First-principles data

| Compound | Symmetry | System | Theory | Remark | Result | measured |
|---|---|---|---|---|---|---|
| zinc-blende indium phosphide | - | - | revPBE+D3 | - | formation energy from the elements -0.1 eV atom⁻¹ | formation enthalpy = -88.7 kJ/mol (298 K) |
| skutterudite Ru4CeSb12 | - | - | r2SCAN+D4 | - | incompressibility 107 GPa | bulk modulus = 96.6 GPa (filled skutterudite, single crystal, 4.2 K, ultrasonic phase comparison) |
| ceria (CeO2) | Fm-3m | - | PBEsol | of the electrons alone, at long wavelengths | optical index n 2.79; birefringence 0.000 | refractive index = 2.2 (fluorite, infrared) |
| lithium nickel phosphate | Pnma | - | revPBE+D3 | D3 may have made this false | average volume per atom 10 Å3/atom | volume = 9.81 Å³/atom (diffraction) |
| potassium sulfate | Pnma | - | HSE06 | - | calculated smallest direct gap 7.14 eV | - |
| Ti2GeC MAX phase | P63/mmc | - | vdW-DF3-opt2 | - | lattice parameter along the a axis 3.074 Å; cell length c 12.894 Å | a = 3.07, c = 12.93 Å (MAX phase) |
| orthorhombic gadolinium scandate | - | based on the r2SCAN crystal structure | HSE06 | - | calculated electronic band gap 6.2 eV | - |
| C15 Al2Gd | - | - | r2SCAN | - | single-crystal elastic constant C33 177 GPa; single-crystal elastic constant C44 66.4 GPa; single-crystal elastic constant C66 66.4 GPa | C44 = 64.61 GPa (4 K, measured elastic constants) |
| monoclinic zirconia | P21/c | - | LDA | - | average volume per atom 11 Å3/atom | volume = 11.70 Å³/atom (diffraction) |
| inverse spinel nickel ferrite | Imma | - | HSE06+D3 | D3 may have made this false | formation energy from the elements -1.7 eV atom⁻¹ | NiFe2O4 (trevorite, Fd-3m): formation enthalpy = -258.1 kcal/mol |
| layered perovskite lanthanum dititanate | P21 | - | r2SCAN+rVV10 | - | static dielectric constant 56 | static permittivity = 47 (ceramic, at 7.8 GHz) |
| tetragonal lead tungstate | - | based on the r2SCAN crystal structure | G₀W₀@HSE06 | - | calculated smallest direct gap 5.44 eV | band gap = 3.9 eV (scheelite) |
| NiTiSb | F-43m | - | r2SCAN+D3 | - | Ti spin moment 0.41 Bohr magnetons | - |
| TbPO4 | I41/amd | - | r2SCAN | - | highest zone-center phonon frequency with LO-TO splitting 1183 cm⁻¹ | - |
| Y3Ga5O12 garnet | - | - | B3LYP | - | calculated smallest direct gap 5.50 eV | optical gap = 5.5 eV (295 K, absorption onset) |
| InZr2C MAX phase | P63/mmc | - | BEEF-vdW | - | single-crystal elastic constant C33 215 GPa; single-crystal elastic constant C44 74.0 GPa; single-crystal elastic constant C66 93.5 GPa | - |
| BiRbGeS4 | P21/c | - | BLYP | it relaxed far from the starting structure | average volume per atom 35 Å3/atom | volume = 27.41 Å³/atom (153 K, diffraction) |
| Cd4As2Br3 | Pa-3 | - | rVV10 | - | calculated smallest direct gap 0.73 eV | - |
| GaYBa2Te5 | Cmc21 | - | SCAN | - | calculated smallest direct gap 0.66 eV | band gap = 1.08 eV (powder, diffuse reflectance) |
| delafossite silver gallium oxide | R-3m | - | RPBE | - | G (polycrystalline average) 43.3 GPa; aggregate Young's modulus 116 GPa; polycrystalline Poisson's ratio ν 0.341; single-crystal elastic constant C11 199 GPa; single-crystal elastic constant C12 73.9 GPa; single-crystal elastic constant C13 56.9 GPa | - |
| Ba2V2Te2O11 | P21/m | - | AM05 | - | average volume per atom 16 Å3/atom | volume = 16.18 Å³/atom (293 K, diffraction) |
| potassium metaborate | R-3c | - | PBE | - | lattice parameter along the a axis 12.868 Å; cell length c 7.555 Å | a = 12.77, c = 7.35 Å |
| Bi2I4O13 | P212121 | - | AM05 | - | lattice parameter along the a axis 5.798 Å; b 12.341 Å; cell length c 16.983 Å | a = 5.683, b = 12.394, c = 16.849 Å (163 K, diffraction, on the paper's own axes) |
| sulvanite Cu3VS4 | P-43m | - | r2SCAN | - | cohesive energy E_coh 4.23 eV atom⁻¹ | - |